Calculated properties

formula & space group & system & theory & aqueous decomposition free energy ΔG$_{pbx}$ at 1.23 V and pH 7 [eV per atom] & atomic fraction lost to dissolution or gas evolution at pH 7 and 1.23 V (excluding O and H) [%] & V(O-containing solid products)/V(parent) at pH 7, E = 1.23 V \\
\hline
I1 K3 N2 O4 & C2/m, monoclinic & pH: 7 & a Pourbaix diagram (r2SCAN, with tabulated energies of ions and oxides) & 0.53 & 100 & 0.0 \\
Li3Pd2Bi2 & R3m & pH: 7 & a Pourbaix diagram (r2SCAN, with tabulated energies of ions and oxides) & 2.36 & 43 & 1.0 \\
calcium sulfate (CaSO$_{4}$) & I222, orthorhombic & pH: 7 & a Pourbaix diagram (r2SCAN, with tabulated energies of ions and oxides) & 0.09 & 100 & 0.0 \\
Ga2 Lu1 Pt2 & I4/mmm, tetragonal & pH: 7 & a Pourbaix diagram (r2SCAN, with tabulated energies of ions and oxides) & 3.48 & 0.0 & 1.7 \\
Pt1 Sr2 & R$\bar{3}$m, rhombohedral & pH: 7 & a Pourbaix diagram (r2SCAN, with tabulated energies of ions and oxides) & 4.85 & 67 & 0.3 \\
BaMgIn3 & I-4m2 & pH: 7 & a Pourbaix diagram (r2SCAN, with tabulated energies of ions and oxides) & 5.04 & 40 & 1.3 \\
NbWB2 & Amm2 & pH: 7 & a Pourbaix diagram (r2SCAN, with tabulated energies of ions and oxides) & 7.06 & 75 & 1.0 \\
Ge1 Ni1 Pt2 & I4/mcm, tetragonal & pH: 7 & a Pourbaix diagram (r2SCAN, with tabulated energies of ions and oxides) & 2.17 & 50 & 1.2 \\
Ho1 In6 Na1 & P4/mmm, tetragonal & pH: 7 & a Pourbaix diagram (r2SCAN, with tabulated energies of ions and oxides) & 4.69 & 25 & 1.9 \\
ScVB4 & P6/mmm & pH: 7 & a Pourbaix diagram (r2SCAN, with tabulated energies of ions and oxides) & 6.50 & 67 & 2.0 \\
Li3Pt2Bi2 & P-4m2 & pH: 7 & a Pourbaix diagram (r2SCAN+rVV10, with tabulated energies of ions and oxides) & 2.46 & 43 & 1.1 \\
Pd1 Pt1 Sc2 & Fm$\bar{3}$m, cubic & pH: 7 & a Pourbaix diagram (r2SCAN, with tabulated energies of ions and oxides) & 4.12 & 0.0 & 1.6 \\
nisbite (nickel diantimonide) & - & pH: 7 & a Pourbaix diagram (r2SCAN, with tabulated energies of ions and oxides) & 3.88 & 0.0 & 1.6 \\
Au7 Rb3 & Cmmm, orthorhombic & pH: 7 & a Pourbaix diagram (r2SCAN, with tabulated energies of ions and oxides) & 0.92 & 30 & 0.0 \\